MnFe2Si (Fm-3m) by BEEF-vdW → E_form -0.3 eV per atom
fcc Ar by rVV10 → theoretical electronic band gap 8.3 eV [observed: optical gap = 12.06 eV (n=1 exciton in vacuum-ultraviolet absorption)]
potassium cadmium tin bromide K₂CdSnBr₆ (R3, rhombohedral) by AM05 → elastic Debye temperature θD 135.4 K
SrCaSCl₂ (P2/m, monoclinic) by TASK → orientationally averaged effective hole mass (harmonic average) 1.453 m₀
In₂GaSe₂S (P3m1, trigonal), +2.4% [11̄00]/[0001] shear strain by rev-vdW-DF2 → theoretical electronic band gap 0.3 eV
Sr₂FeAsO₆ (I4/m, tetragonal), AFM, alternating (001) planes by PBEsol+SOC → total magnetic moment per atom 0.0 μB per atom
Be₂Zn₂STe₃ (Pmm2, orthorhombic), at 0.5 GPa by DFT (r2SCAN) → average electron effective mass 0.35 m₀
Mg₂SiTe₄ (I4̄2m, tetragonal) by rVV10 → theoretical Eg^dir 1.571 eV
nickel tantalum chloride NiTa₂Cl₁₂ (P1̄, triclinic) by PBEsol+SOC → maximum local spin moment 1.400 μ_B, maximum absolute site-resolved orbital moment m_orb 0.148 μ_B
scandium zirconium tantalum oxide ScZrTaO₆ (P4₂nm, tetragonal), at 5 GPa by DFT-PBEsol → theoretical Eg^dir 3.470 eV
KCaSbCl₆ (P312, trigonal) by MS2 (remark: doubtful: it includes the strain energy of another functional's geometry) → E_form -1.8 eV per atom
rutile WO₂ by DFT-PBEsol → electronic density of states near the Fermi level (within about 0.2 eV) 0.266 states/eV per atom, Hill shear modulus 157.0 GPa, Young's modulus E in the Hill approximation 403.7 GPa, second-order elastic constant C11 456.5 GPa, second-order elastic constant C12 348.5 GPa, second-order elastic constant C13 170.6 GPa
BeSe2 (Pnnm), at 6 GPa by DFT (r2SCAN) → volume per atom 17 Å^3/atom
niobium nickel silicide NbNiSi₃ (Cmmm, orthorhombic), -0.8% uniaxial deformation along [001] by r2SCAN+rVV10 → volume per atom 14 Å^3/atom
ordered Al₀.₇₅Ga₀.₂₅O (C2, monoclinic) by DFT (r2SCAN) → theoretical Eg^dir 2.936 eV
LaCoZn3 (Pm-3m) by DFT-PBEsol → total magnetic moment per atom 0.0 μB per atom
NbCr₆Mo intermetallic (P4/mmm, tetragonal), +3.38% [100]/[001] shear strain by r2SCAN+rVV10 → electronic density of states near the Fermi level (within about 0.2 eV) 0.505 states/eV per atom
OsPd₈ intermetallic (I4/mmm, tetragonal) by MS1 → electronic density of states near the Fermi level (within about 0.2 eV) 1.440 states/eV per atom, spin polarization P close to the Fermi level 3.10 %, maximum local spin moment 0.724 μ_B
MnRuP (P-62m) by optB88-vdW (remark: not the ground state) → electronic density of states near the Fermi level (within about 0.2 eV) 0.712 states/eV per atom, spin polarization P close to the Fermi level -5.93 %, maximum local spin moment 3.395 μ_B
HfRhSn intermetallic (Pnma, orthorhombic) by DFT (r2SCAN) → volume per atom 19 Å^3/atom
BeHgZnS3 (Imm2) by DFT (r2SCAN) → E_form -0.7 eV per atom
Ba₂Cu₂PSbF₂ (P4mm, tetragonal) by OFR2 → electronic density of states near the Fermi level (within about 0.2 eV) 0.360 states/eV per atom
yttrium copper selenide Y₃CuSe₆ (P1̄, triclinic) by DFT-PBEsol → electronic density of states near the Fermi level (within about 0.2 eV) 0.217 states/eV per atom
Rb₂PdSSe (C2/m, monoclinic), C2/m atomic arrangement with 100% mixed pairs by PET-MAD-S 1.6 (machine-learned potential) → volume per atom 28 Å^3/atom